DFT results

## CaPbMo<sub>2</sub>O<sub>8</sub> (I-4)
GGA-PBE results
calculated max. energy gap near E<sub>F</sub>: 2.725 eV
calculated E<sub>gap</sub> (HOMO-LUMO): 2.725 eV

## TiRuTe (F-43m), antimony dopant on a tellurium site, 1 in 8
GGA-PBEsol results
calculated max. energy gap near E<sub>F</sub>: 0.659 eV
calculated E<sub>gap</sub> (HOMO-LUMO): 0.000 eV

## Ge3Si7 (Cm), neutral Ge-on-Si antisite (site 7 of 7), 30-atom cell
MS2 results
calculated max. energy gap near E<sub>F</sub>: 1.033 eV
calculated E<sub>gap</sub> (HOMO-LUMO): 1.033 eV
expt.: Si0.7Ge0.3 (alloy, amorphous): optical gap = 1.5 eV (film, hydrogenated (a-SiGe:H), Tauc plot)

## Mg<sub>5</sub>Zn<sub>2</sub>O<sub>7</sub> (C2/m), neutral vacant oxygen site (next to 5 Mg and 1 Zn), 56-atom cell
PBE0@PBE results
calculated max. energy gap near E<sub>F</sub>: 3.895 eV
calculated E<sub>gap</sub> (HOMO-LUMO): 3.895 eV

## ordered La<sub>2</sub>S<sub>1.5</sub>Te<sub>1.5</sub> (Cm), antimony dopant on a tellurium site (site 3 of 3), 1 in 9
PBE+D3(BJ)-ATM results
calculated max. energy gap near E<sub>F</sub>: 0.284 eV
calculated E<sub>gap</sub> (HOMO-LUMO): 0.114 eV

## zincblende SnC, boron dopant on a tin site, 12.5% B
HSEsol results
calculated max. energy gap near E<sub>F</sub>: 1.180 eV
calculated E<sub>gap</sub> (HOMO-LUMO): 0.000 eV

## SiSn (R-3m)
HSE06 hybrid DFT results
calculated max. energy gap near E<sub>F</sub>: 0.920 eV
calculated E<sub>gap</sub> (HOMO-LUMO): 0.920 eV

## InGa3Se3S (P3m1)
HSE06@PBE results
calculated max. energy gap near E<sub>F</sub>: 1.500 eV
calculated E<sub>gap</sub> (HOMO-LUMO): 1.500 eV

## zincblende AlP (F-43m), zinc dopant on an aluminum site, 1 in 16
GGA-PBEsol results
calculated max. energy gap near E<sub>F</sub>: 1.404 eV
calculated E<sub>gap</sub> (HOMO-LUMO): 0.000 eV
expt.: undoped AlP (F-43m): band gap = 2.45 eV (300 K)

## α-LiAlO<sub>2</sub> (R-3m), neutral vacant aluminum site, 52-atom cell
HSE06 hybrid DFT results
calculated max. energy gap near E<sub>F</sub>: 6.867 eV
calculated E<sub>gap</sub> (HOMO-LUMO): 0.861 eV
total magnetic moment per cell: 3 μB
maximum site-projected spin moment: 0.393 μB

## ordered Zn<sub>0.75</sub>Cd<sub>0.25</sub>As<sub>2</sub> (C222), neutral vacant arsenic site (next to 2 As, 1 Cd and 1 Zn), 24-atom cell
GGA-PBEsol results
calculated max. energy gap near E<sub>F</sub>: 0.466 eV
calculated E<sub>gap</sub> (HOMO-LUMO): 0.000 eV

## ordered Ga<sub>0.5</sub>Al<sub>1.5</sub>O<sub>3</sub> (R3), nitrogen dopant on an oxygen site (site 1 of 2), 1 in 24
PBE+D3(BJ) results
calculated max. energy gap near E<sub>F</sub>: 3.076 eV
calculated E<sub>gap</sub> (HOMO-LUMO): 1.116 eV
expt.: Ga0.5Al1.5O3 (alloy, R-3c): band gap = 7.88 eV (film, XPS energy-loss onset)

## ordered In<sub>0.5</sub>Ga<sub>0.5</sub>N (P3m1)
HSE06@PBE results
calculated max. energy gap near E<sub>F</sub>: 1.356 eV
calculated E<sub>gap</sub> (HOMO-LUMO): 1.356 eV
expt.: In0.5Ga0.5N (alloy, wurtzite, P63mc): band gap = 1.75 eV (film, 295 K, optical absorption)

## AlTlS2 (P63/mmc), Mn substituting for Al, 1 in 8
B3LYP results
remark: doubtful
calculated max. energy gap near E<sub>F</sub>: 0.733 eV
calculated E<sub>gap</sub> (HOMO-LUMO): 0.733 eV

## 2H-ZnSe, antimony dopant on a selenium site, under +0.75% of biaxial strain in the (0001) plane, 1 in 18
GGA-PBEsol results
remark: doubtful: the moment doesn't fit the electron count, so bands are partly filled on this k-mesh
calculated max. energy gap near E<sub>F</sub>: 0.832 eV
calculated E<sub>gap</sub> (HOMO-LUMO): 0.000 eV
expt.: undoped ZnSe (wurtzite, P63mc): band gap = 2.83 eV (300 K)

## Ga<sub>4</sub>SnSiO<sub>10</sub> (Amm2)
GGA-PBE results
calculated max. energy gap near E<sub>F</sub>: 2.371 eV
calculated E<sub>gap</sub> (HOMO-LUMO): 2.371 eV

## Ga6P5As (R3), Al substituting for Ga (site 3 of 4), 1 in 12
PW91 results
calculated max. energy gap near E<sub>F</sub>: 1.260 eV
calculated E<sub>gap</sub> (HOMO-LUMO): 1.260 eV

## double perovskite Ba<sub>2</sub>ZnWO<sub>6</sub>
GGA-PBEsol results
calculated max. energy gap near E<sub>F</sub>: 2.941 eV
calculated E<sub>gap</sub> (HOMO-LUMO): 2.941 eV

## titanite-type MnSi<sub>2</sub>O<sub>5</sub>
GGA-PBEsol results
calculated max. energy gap near E<sub>F</sub>: 1.838 eV
calculated E<sub>gap</sub> (HOMO-LUMO): 1.838 eV

## cubic CdTe
PBE0 results
calculated max. energy gap near E<sub>F</sub>: 2.020 eV
calculated E<sub>gap</sub> (HOMO-LUMO): 2.020 eV
expt.: band gap = 1.45 eV (cubic)

## ScGa<sub>2</sub>AlN<sub>4</sub> (P-42m)
DFT-LDA results
calculated max. energy gap near E<sub>F</sub>: 2.548 eV
calculated E<sub>gap</sub> (HOMO-LUMO): 2.548 eV

## BP (Imm2), under -1.2% of biaxial strain in the (110) plane
GGA-PBE results
calculated max. energy gap near E<sub>F</sub>: 1.092 eV
calculated E<sub>gap</sub> (HOMO-LUMO): 1.092 eV
expt.: unstrained BP (F-43m): band gap = 2.0 eV (298 K)

## ordered MoS<sub>1.5</sub>Se<sub>0.5</sub> (P-3m1)
HSE06@PBE results
calculated max. energy gap near E<sub>F</sub>: 0.960 eV
calculated E<sub>gap</sub> (HOMO-LUMO): 0.960 eV
expt.: MoS1.5Se0.5 (alloy, P63/mmc): optical gap = 1.79 eV (1 layer, photoluminescence)

## Mg<sub>2</sub>ZnO<sub>3</sub> (P-3m1), copper dopant on a magnesium site (site 3 of 3), 1 in 16
HSE06+D3(BJ) results
calculated max. energy gap near E<sub>F</sub>: 2.180 eV
calculated E<sub>gap</sub> (HOMO-LUMO): 0.000 eV
total magnetic moment per cell: 1 μB
maximum site-projected spin moment: 0.625 μB

## ordered Ga<sub>0.4</sub>Al<sub>0.6</sub>Sb (Cm), neutral aluminum-on-gallium antisite defect (site 2 of 2), 30-atom cell
HSE06@PBE results
calculated max. energy gap near E<sub>F</sub>: 1.416 eV
calculated E<sub>gap</sub> (HOMO-LUMO): 1.416 eV

## Ge<sub>2</sub>BiSbTe<sub>5</sub> (R3m)
rVV10 results
calculated max. energy gap near E<sub>F</sub>: 0.283 eV
calculated E<sub>gap</sub> (HOMO-LUMO): 0.283 eV

## MgSe<sub>2</sub>O<sub>5</sub> (Pbcn), neutral vacant magnesium site, 32-atom cell
GGA-PBEsol results
calculated max. energy gap near E<sub>F</sub>: 1.726 eV
calculated E<sub>gap</sub> (HOMO-LUMO): 1.726 eV

## ordered Ge<sub>0.125</sub>Si<sub>0.875</sub> (Pm), phosphorus dopant on a silicon site (site 4 of 7), 3.57% P
r2SCAN meta-GGA results
calculated max. energy gap near E<sub>F</sub>: 0.433 eV
calculated E<sub>gap</sub> (HOMO-LUMO): 0.000 eV

## matlockite-type SrFCl (P4/nmm), tellurium dopant on a chlorine site, 1 in 8
DFT-LDA results
calculated max. energy gap near E<sub>F</sub>: 3.918 eV
calculated E<sub>gap</sub> (HOMO-LUMO): 0.000 eV

## ordered Ga<sub>0.75</sub>Al<sub>0.25</sub>N (Cmm2), neutral vacant aluminum site, under +1% of biaxial strain in the (110) plane, 32-atom cell
HSE06@PBE results
calculated max. energy gap near E<sub>F</sub>: 1.824 eV
calculated E<sub>gap</sub> (HOMO-LUMO): 0.961 eV
total magnetic moment per cell: 3 μB
maximum site-projected spin moment: 0.227 μB
expt.: Ga0.75Al0.25N (alloy, P63mc): band gap = 3.95 eV (film, 106 nm, 300 K, spectroscopic ellipsometry)

## Al<sub>3</sub>PAs<sub>2</sub> (Imm2), tellurium dopant on a phosphorus site, 1 in 5
DFT-LDA results
calculated max. energy gap near E<sub>F</sub>: 1.309 eV
calculated E<sub>gap</sub> (HOMO-LUMO): 0.000 eV

## Bi2O2Se (I4/mmm)
HSE06 hybrid DFT results
calculated max. energy gap near E<sub>F</sub>: 1.151 eV
calculated E<sub>gap</sub> (HOMO-LUMO): 1.151 eV